First-principles data

La3Mg2Au3Sn (#38); r2SCAN meta-GGA; shear modulus: 27.0 GPa; Young's modulus: 71.5 GPa; Poisson ratio: 0.32; density: 8.56 g/cm³; hydrostatic bulk modulus: 67.0 GPa; universal anisotropy index: 0.19
NaLiSi2O5·2H2O (C2/c); r2SCAN meta-GGA; shear modulus: 39.4 GPa; Young's modulus: 94.7 GPa; Poisson ratio: 0.20; density: 2.26 g/cm³; hydrostatic bulk modulus: 51.9 GPa; universal anisotropy index: 0.46; vs experimental value: density 2.24 g/cm³ (silinaite)
magnesium iron hydride (#225); r2SCAN meta-GGA; shear modulus: 67.0 GPa; Young's modulus: 159 GPa; Poisson ratio: 0.19; density: 2.85 g/cm³; hydrostatic bulk modulus: 85.1 GPa; universal anisotropy index: 0.02; vs experimental value: density 2.76 g/cm³, bulk modulus 75.4 GPa (powder, high-pressure synchrotron X-ray diffraction)
K4InCl5 (C2/m); r2SCAN+rVV10; shear modulus: 9.4 GPa; Young's modulus: 24.7 GPa; Poisson ratio: 0.31; density: 2.43 g/cm³; hydrostatic bulk modulus: 21.5 GPa; universal anisotropy index: 3.3
SrCuGa2Si (#44); r2SCAN meta-GGA; shear modulus: 48.1 GPa; Young's modulus: 118 GPa; Poisson ratio: 0.23; density: 5.61 g/cm³; hydrostatic bulk modulus: 72.8 GPa; universal anisotropy index: 0.06
TiCrMnAl (#216); r2SCAN meta-GGA; shear modulus: 94.7 GPa; Young's modulus: 232 GPa; Poisson ratio: 0.22; density: 5.45 g/cm³; hydrostatic bulk modulus: 140 GPa; universal anisotropy index: 0.40
BaB2Se6 (#64); r2SCAN meta-GGA; shear modulus: 11.8 GPa; Young's modulus: 30.6 GPa; Poisson ratio: 0.30; density: 4.55 g/cm³; hydrostatic bulk modulus: 22.1 GPa; universal anisotropy index: 4.7
NaCd2Zn2As3 (#166); r2SCAN meta-GGA; shear modulus: 25.4 GPa; Young's modulus: 64.3 GPa; Poisson ratio: 0.26; density: 5.49 g/cm³; hydrostatic bulk modulus: 42.0 GPa; universal anisotropy index: 1.4
Ba8Pt3Si43 (R32); r2SCAN meta-GGA; shear modulus: 58.5 GPa; Young's modulus: 143 GPa; Poisson ratio: 0.22; density: 4.29 g/cm³; hydrostatic bulk modulus: 85.1 GPa; universal anisotropy index: 0.12
C4H6MnO6 (#19); r2SCAN+U+rVV10; shear modulus: 12.8 GPa; Young's modulus: 33.8 GPa; Poisson ratio: 0.33; density: 2.15 g/cm³; hydrostatic bulk modulus: 30.7 GPa; universal anisotropy index: 0.89
ordered ZrSe0.5S1.5 (#31); r2SCAN+rVV10; shear modulus: 21.4 GPa; Young's modulus: 53.5 GPa; Poisson ratio: 0.25; density: 4.14 g/cm³; hydrostatic bulk modulus: 27.6 GPa; universal anisotropy index: 7.4
Ti4SnP2S (#187); r2SCAN meta-GGA; shear modulus: 69.6 GPa; Young's modulus: 175 GPa; Poisson ratio: 0.26; density: 5.01 g/cm³; hydrostatic bulk modulus: 122 GPa; universal anisotropy index: 0.60